Formula	Symmetry	Case	Method	Remark	Result	lab value
Cu2InMnSe4 (copper indium manganese selenide)	No. 121	-	hybrid DFT (HSE06)	-	magnetic moment per atom 0.5 μ_B/atom	-
Rb2PdAuF6 (rubidium palladium gold fluoride)	No. 225	-	BLYP	doubtful: a missing or small moment may come from starting with too little spin, or none	near-Fermi-level density of states (DOS, window half-width ≈ 0.2 eV) 0.305 states/eV per atom	-
TiMoCu6	P4/mmm	-	PET-OMat-S (machine-learned potential)	-	E_f 0.2 eV per atom	-
In6Al2Sb5As3	Cm	-	DFT (r2SCAN)	doubtful: the gap is so narrow that the bands may be inverted	harmonic mean of the directional hole effective masses 0.071 m_e	-
LiF (lithium fluoride)	No. 194	-	PET-OMat-S+D3(BJ) (machine-learned potential)	-	volume 9 Å^3/atom	LiF (Fm-3m): volume 8.17 Å³/atom (diffraction)
Hf3 S6 Ta1 Te2	No. 12	-	rVV10	-	volume 24 Å^3/atom	-
Ba2Zn4Bi3P (barium zinc bismuth phosphide)	No. 21	biaxial ε_∥ = -1.5%, (001) plane	DFT (r2SCAN)	without LO-TO splitting	highest phonon wavenumber at q = 0 (without LO–TO splitting) 211 1/cm	-
As1 Ba3 Be3 H3 P2	No. 146	-	PET-OMAD-S (machine-learned potential)	-	E_f -0.7 eV per atom	-
In4 N1 P3	No. 160	-	HSEsol	doubtful: the average over energy may be far from the value at the Fermi level itself, and can even change the other way	near-Fermi-level density of states (DOS, window half-width ≈ 0.2 eV) 0.032 states/eV per atom	-
ZnGa2SnN4 (zinc gallium tin nitride)	No. 82	-	HISS	-	calculated lowest direct bandgap 2.915 eV; harmonic mean of the directional hole effective masses 0.416 m_e	-
Al7P3As2Sb2	R3m	-	PET-OMat-S (machine-learned potential)	-	K_0 64 GPa	-
Ba2MgIn3	Cm	-	DFT (r2SCAN)	-	E_f -0.5 eV per atom	-
Mg7HgO8 (magnesium mercury oxide)	No. 47	-	DFT (r2SCAN)	-	lowest optical phonon frequency at Γ (imaginary shown as negative) 81.61 1/cm; direction-averaged lattice contribution to the thermal conductivity at 300 K 5.454 W m-1 K-1; mean κ_lat of the monoisotopic crystal at T = 300 K 5.560 W m-1 K-1	-
HfAgGa intermetallic	No. 187	using the HfAgSi cell parameters	hybrid DFT (HSE06)	-	near-Fermi-level density of states (DOS, window half-width ≈ 0.2 eV) 0.351 states/eV per atom; avg. Fermi velocity v_F 6.945 10⁵ m/s	-
SrLaCuIn	F-43m	-	r²SCAN+SOC	-	near-Fermi-level density of states (DOS, window half-width ≈ 0.2 eV) 0.715 states/eV per atom; avg. Fermi velocity v_F 4.170 10⁵ m/s	-
marcasite FeTe2	Pnnm	at 3 GPa	DFT (r2SCAN)	-	Voigt–Reuss–Hill shear modulus 86.14 GPa; aggregate Young's modulus Y (VRH) 205.8 GPa; Poisson's ratio (Voigt–Reuss–Hill average) 0.195; longitudinal wave velocity of the polycrystalline aggregate 5.207 km s⁻¹; transverse acoustic velocity v_T in polycrystalline form 3.206 km s⁻¹	-